DFT results

compound & space group & functional & remark & calculated band-gap energy [eV] & experimental value \\
\hline
lithium disilicate (Li2Si2O5) & Ccc2 & HSE06 & - & 7.12 & - \\
aluminum monoxycarbide (Al2CO) & R-3m & an optimally tuned hybrid & - & 2.13 & - \\
Ca3Al2O6 & R-3 & HSE06 & - & 4.92 & - \\
ordered PtSe0.25S0.75 & I-42m & HSE06 & - & 1.60 & - \\
ordered BeTe0.5Se0.5 & P-4m2 & G0W0 with spin-orbit coupling & - & 3.01 & - \\
Sr3Zn4Al2 & C2/m & PBEsol & - & 0.00 & - \\
Rh2BaSi9 & C2/c & HSE06 & - & 0.34 & - \\
MgCu2SiTe4 & I-42m & an optimally tuned hybrid with spin-orbit coupling & - & 1.66 & - \\
CaCe(AsO4)2 & I-4m2 & HSE06 & - & 3.33 & - \\
AlGaAsP & I212121 & HSE06 & - & 2.16 & - \\
Ho2O2S & P-3m1 & DD-r2SCANH & 4f levels left out & 4.83 & - \\
GaScS3 & Cmc21 & HSE06+D3 & - & 2.56 & - \\
Tl6WO12 & R-3 & HSE06 & - & 1.36 & - \\
HgLa3O & Imma & r2SCAN+rVV10 & - & 0.00 & - \\
Nb2O5 & C2 & r2SCAN & - & 2.31 & Nb2O5 (phase not stated): band gap 3.4 eV (n-type) \\
BABF (BaAl(BO3)F2) & P-62c & r2SCANh & - & 8.18 & optical gap 7.52 eV (UV absorption edge) \\
CuAu-ordered In0.5Al0.5As & P-4m2 & G0W0 with spin-orbit coupling & - & 1.55 & - \\
La3Sb2Te & Immm & PBEsol & - & 0.00 & - \\
Mn3AgCl8 & C2/m & HSE06 & - & 0.26 & - \\
PdNaF3 & P-1 & HSE06 & - & 2.65 & - \\
Na5AsSe4Br2 & Amm2 & DD-RSH-CAM with spin-orbit coupling & - & 3.40 & - \\
B2S2O9 & C2 & HSE06 & - & 9.10 & - \\
Sr3Al2O6 & I4/mmm & HSE06 & - & 3.68 & Sr3Al2O6 (Pa-3): band gap 6.3 eV \\
UBa4N4 & C2/m & r2SCAN & - & 0.00 & - \\